First-principles data

- MnBr2 [P-3m1]: RPBE μ_spin(Mn) 4.47 μB; vs lab value: ordered moment = 5 μB (CdI2 type, for Mn)
- h-lutetium manganite [P6₃cm]: r2SCAN μ_spin(Mn) 3.17 μB; vs lab value: ordered moment = 3.7 μB (hexagonal YMnO3 type, for Mn, neutron diffraction)
- AlB2-type MnB2 [P6/mmm]: rev-vdW-DF2 μ_spin(Mn) 2.18 μB; vs lab value: ordered moment = 2.6 μB (powder, for Mn, neutron diffraction)
- hetaerolite (zinc manganite): rev-vdW-DF2 μ_spin(Mn) 3.08 μB
- manganese bismuth telluride (Bi₂MnTe₄) [R3̄m]: rev-vdW-DF2 μ_spin(Mn) 4.21 μB; vs lab value: ordered moment = 4.04 μB (for Mn, 10 K, neutron powder diffraction)
- lithiophilite (lithium manganese phosphate): r2SCAN+rVV10 μ_spin(Mn) 4.19 μB; vs lab value: ordered moment = 5.2 μB (olivine, for Mn, neutron diffraction)
- chalcopyrite manganese germanium diarsenide: vdW-DF2 μ_spin(Mn) 3.77 μB
- rhodochrosite (manganese carbonate) [R3̄c]: LAK μ_spin(Mn) 4.30 μB; vs lab value: ordered moment = 5 μB (calcite, for Mn)
- B20 MnSi [P213]: optB86b-vdW μ_spin(Mn) 0.96 μB; vs lab value: ordered moment = 0.4 μB (B20, for Mn, approximate, helical ordered state)
- alpha-MnAs [P63/mmc]: revTPSS μ_spin(Mn) 2.87 μB, μ_spin(As) 0.12 μB; vs lab value: ordered moment = 3.5 μB (NiAs type, powder, for Mn, 130 K, magnetic form factor extrapolated to zero scattering vector, neutron diffraction), ordered moment = 0.23 μB (NiAs type, for As, antiparallel to Mn moment, ferromagnetic state, neutron diffraction)
- spessartine (Al₂Mn₃O₁₂Si₃): vdW-DF3-opt2 μ_spin(Mn) 4.24 μB
- sursassite (Al₃H₃Mn₂O₁₄Si₃): LDA μ_spin(Mn) 4.05 μB
- 2-MnP4 [P-1]: rev-vdW-DF2 μ_spin(Mn) 0.00 μB
- manganese niobium oxide Mn₄Nb₂O₉ [P3̄c1]: HSE06 μ_spin(Mn) 4.22 μB; vs lab value: ordered moment = 5 μB (for Mn, approximate, neutron diffraction)
- MnSO4 [Cmcm]: revTPSS μ_spin(Mn) 4.14 μB; vs lab value: ordered moment = 4.8 μB (orthorhombic, for Mn, 4.2 K)
- Be3Mn4Si3O12S [P-43n]: r2SCAN+D4 μ_spin(Mn) 4.03 μB